Simulation summary

formula & symmetry & theory & remark & result & experiment \\
\hline
monoclinic Hg2O4S & P2/c, #13 & r²SCAN+rVV10 & - & length of lattice vector a 6.309 Å; lattice parameter b 4.366 Å; cell parameter along the c axis 8.332 Å; β 92.38 deg & a = 6.28, b = 4.427, c = 8.367 Å (X-ray diffraction, on the paper's own axes) \\
sphene (CaO5SiTi) & C2/c, #15 & DFT-HSE06 & - & length of lattice vector a 6.596 Å; lattice parameter b 8.679 Å; cell parameter along the c axis 7.043 Å; β 114.01 deg & - \\
cubic BaO3Sn & Pm-3m, #221 & revPBE+D3 & - & length of lattice vector a 4.153 Å & a = 4.115 Å (cubic perovskite) \\
skutterudite As3Co & - & PBE+D3 & - & length of lattice vector a 8.169 Å & a = 8.2 Å (skutterudite) \\
Cu4O3 & I41/amd & DFT-r2SCAN & in a magnetic state that probably isn't this functional's lowest, since another run in it finds one of lower formation energy & length of lattice vector a 5.835 Å; cell parameter along the c axis 9.821 Å & a = 5.84, c = 9.93 Å (paramelaconite, tetragonal) \\
Co2FeSi & Fm-3m & HSEsol & - & length of lattice vector a 5.564 Å & a = 5.658 Å (L2_1) \\
monoclinic ClKO3 & P21/m, #11 & revTPSS & - & length of lattice vector a 4.752 Å; lattice parameter b 5.699 Å; cell parameter along the c axis 7.342 Å; β 110.17 deg & a = 4.657, b = 5.591, c = 7.099 Å (single crystal, single-crystal X-ray diffraction, on the paper's own axes) \\
C15 HoRh2 & - & LAK & - & length of lattice vector a 7.586 Å & a = 7.426 Å (C15 Cu2Mg type) \\
KV2O4(IO3)3 & Ima2 & r²SCANh & - & length of lattice vector a 13.752 Å; lattice parameter b 10.250 Å; cell parameter along the c axis 8.116 Å & a = 14.136, b = 10.201, c = 8.064 Å (293 K, diffraction, on the paper's own axes) \\
tetragonal Ge3Ta5 & I4/mcm, #140 & r²SCAN+D4 & - & length of lattice vector a 6.618 Å; cell parameter along the c axis 12.003 Å & a = 6.6, c = 12.01 Å (α, tetragonal) \\
Nb & Im-3m & HSE06+D3 & - & length of lattice vector a 3.234 Å & a = 3.299 Å (298 K) \\
cubic Ag2MoO4 & - & revTPSS & - & length of lattice vector a 9.288 Å & a = 9.26 Å (spinel) \\